First-principles data

Compound & Space group & Functional & Remark & Result & lab value \\
\hline
LiMnVF6 & P312 & DFT-PBE & - & largest atomic moment 4.16 μB; magnetisation 0.34 T; lead of parallel spins over the best other order -27 meV per magnetic atom & - \\
BaGdMoO4 & Cmcm & r2SCAN+U & - & largest atomic moment 6.82 μB; magnetisation 0.00 T; lead of parallel spins over the best other order -119.9 meV per magnetic atom & - \\
GdCo2B2 & I4/mmm & DFT-r2SCAN & - & largest atomic moment 7.06 μB; magnetisation 1.38 T; size of the spin polarisation at Fermi level 6 %; lead of parallel spins over the best other order 3 meV per magnetic atom & saturation moment per atom 1.4 μB (single crystal) \\
cobalt metagermanate & Cmmm & r2SCAN+U & - & largest atomic moment 2.65 μB; magnetisation 0.48 T; lead of parallel spins over the best other order 0.4 meV per magnetic atom & CoGeO3 (C2/c): ordered moment 2.86 μB (single crystal, for Co, 3 K, single-crystal neutron diffraction) \\
double perovskite Sr2CoFeO6 & Fm-3m & r2SCAN+U & - & largest atomic moment 3.30 μB; magnetisation 0.72 T; size of the spin polarisation at Fermi level 55 %; lead of parallel spins over the best other order 18 meV per magnetic atom & SrFe0.5Co0.5O3 (alloy, Pm-3m): saturation moment per atom 0.604 μB \\
Sc2VWC4 & P-6m2 & DFT-r2SCAN & - & largest atomic moment 0.15 μB; magnetisation 0.03 T; size of the spin polarisation at Fermi level 18 %; lead of parallel spins over the best other order 0.0 meV per magnetic atom & - \\
Ag2CdFe2Se5 & Cmc21 & DFT-r2SCAN & - & largest atomic moment 3.46 μB; magnetisation 0.00 T; lead of parallel spins over the best other order -423 meV per magnetic atom & - \\
ordered Ba0.5Sr1.5NbMoO6 & P-4 & r2SCAN+U & - & largest atomic moment 1.60 μB; magnetisation 0.00 T; lead of parallel spins over the best other order -66 meV per magnetic atom & - \\
Fe3Co4RhB2 & P4/mbm & DFT-PBE & - & largest atomic moment 2.87 μB; magnetisation 1.49 T; size of the spin polarisation at Fermi level 2 %; lead of parallel spins over the best other order 116 meV per magnetic atom & - \\
CrVO3 & Ibca & r2SCAN+U & the magnetic order is undecided & largest atomic moment 2.46 μB; magnetisation 0.69 T; lead of parallel spins over the best other order -1 meV per magnetic atom & - \\
RuOF2 & Pm & r2SCAN+rVV10 & - & largest atomic moment 0.94 μB; magnetisation 0.00 T; lead of parallel spins over the best other order -154 meV per magnetic atom & - \\
K2Co2O5 & C2/m & r2SCAN+rVV10 & - & largest atomic moment 2.63 μB; magnetisation 0.00 T; lead of parallel spins over the best other order -526 meV per magnetic atom & - \\
FeGaSb2O8 & Pmmm & r2SCAN+U & - & largest atomic moment 4.02 μB; magnetisation 0.00 T; lead of parallel spins over the best other order -25 meV per magnetic atom & - \\
EuZrSiO5 & C2/c & r2SCAN+rVV10 & the magnetic order is undecided & largest atomic moment 6.63 μB; magnetisation 0.77 T; lead of parallel spins over the best other order 0.0 meV per magnetic atom & - \\
Cs2Fe(SO4)F2 & P21/m & r2SCAN+U & the magnetic order is undecided & largest atomic moment 3.47 μB; magnetisation 0.25 T; lead of parallel spins over the best other order 0.0 meV per magnetic atom & - \\
CsFe(SO4)2 & P-3 & DFT-r2SCAN & - & largest atomic moment 3.99 μB; magnetisation 0.00 T; lead of parallel spins over the best other order -8 meV per magnetic atom & - \\
CoFe2Se4 & Pban & DFT-r2SCAN & - & largest atomic moment 3.33 μB; magnetisation 0.00 T & - \\
LiFeCr4Se8 & F-43m & DFT-r2SCAN & - & largest atomic moment 3.56 μB; magnetisation 0.28 T; lead of parallel spins over the best other order -75 meV per magnetic atom & - \\
Lu4Ag4O9 & Cm & DFT-r2SCAN & - & largest atomic moment 0.68 μB; magnetisation 0.00 T; lead of parallel spins over the best other order -28.9 meV per magnetic atom & - \\
UAuSn & P-6m2 & DFT-r2SCAN & - & largest atomic moment 2.81 μB; magnetisation 0.00 T; size of the spin polarisation at Fermi level 0.0 %; lead of parallel spins over the best other order -24 meV per magnetic atom & UAuSn (alloy, P63/mmc): ordered moment 1.1 μB (for U, neutron powder diffraction) \\
UAsS & P4/nmm & DFT-PBE & - & largest atomic moment 2.05 μB; magnetisation 0.46 T; size of the spin polarisation at Fermi level 88 %; lead of parallel spins over the best other order 6 meV per magnetic atom & ordered moment 1.24 μB (for U, by neutron scattering), saturation moment per atom 0.39 μB (4.2 K, spontaneous moment from easy-axis magnetisation) \\
Mn2PdO4 & P21/c & r2SCAN+rVV10 & - & largest atomic moment 3.25 μB; magnetisation 0.00 T; lead of parallel spins over the best other order -38 meV per magnetic atom & - \\
Mn2CrHf2N5 & R3m & r2SCAN+rVV10 & - & largest atomic moment 4.01 μB; magnetisation 0.00 T; lead of parallel spins over the best other order -115.5 meV per magnetic atom & - \\
Na3W2Br9 & Cm & r2SCAN+rVV10 & - & largest atomic moment 1.34 μB; magnetisation 0.00 T; lead of parallel spins over the best other order -129 meV per magnetic atom & - \\